{"formula": "trigonal PdV2SrS8", "sg": "P-3", "xc": "DFT-PBEsol", "atomic volume [Å³/atom]": 20.6}
{"formula": "CsCl-type FeCo", "case": "ε_biax = -2% in the (111) plane", "experiment": "unstrained FeCo (Pm-3m): volume 11.66 Å³/atom (diffraction)", "xc": "DFT (r2SCAN)", "atomic volume [Å³/atom]": 11.1}